ZnSnO₃ [R3m], +1.2% biaxial strain in the (0001) plane by DFT-LDA -> V/N 11.4 Å³ per atom
Li₂VNbO₆ [R3] by DFT (PBE) -> lowest q = 0 optical phonon frequency ν_opt (minus sign if imaginary) 155.5 1/cm
Ta₃TiC₄ [Pm3̄m] by rSCAN -> V/N 10.9 Å³ per atom
AuPb2Sn2 [Ccc2], +2% biaxial strain in the (001) plane, other dimensions held by MACE-MPA-0 (machine-learned potential) -> total energy per atom referenced to zero strain 5.901 meV/atom, mean in-plane stress σ∥ (positive = tensile) 1.581 GPa
CaRuO2S [P4/mmm] by SevenNet-l3i5 (machine-learned potential) -> ΔHf -1.26 eV atom⁻¹
NaPb [P4/mmm] by RPBE -> ΔHf -0.12 eV atom⁻¹; vs measured: NaPb (I41/acd): formation enthalpy -45.9 kJ/mol (298 K)
Mg₂AsCl [P3m1] by DFT (PBEsol) -> VRH shear modulus G 11.65 GPa, Hill-averaged Young's modulus 32.25 GPa, C11 79.27 GPa, C12 37.18 GPa, C13 23.79 GPa
Zr₂GeO₆ [P3̄m1] by DFT (PBE) -> lowest q = 0 optical phonon frequency ν_opt (minus sign if imaginary) -50.10 1/cm
ZrSiO₄ [F4̄3m] by DFT (PBEsol) (remark: without LO-TO splitting) -> top zone-centre optical mode 1045 1/cm; vs measured: ZrSiO4 (zircon, tetragonal, I41/amd): highest zone-centre phonon 1008 cm⁻¹ (Raman spectroscopy)
LiAg₂Cd [Fm3̄m] by MACE-MPA-0 (machine-learned potential) -> lowest q = 0 optical phonon frequency ν_opt (minus sign if imaginary) 82.30 1/cm
In₂Al₂N₃P [Pmm2] by DFT (PBEsol) -> DOS within ~0.2 eV of EF 0.083 states/eV per atom
CoAgCu [P3m1] by DFT (PBEsol) -> V/N 13.0 Å³ per atom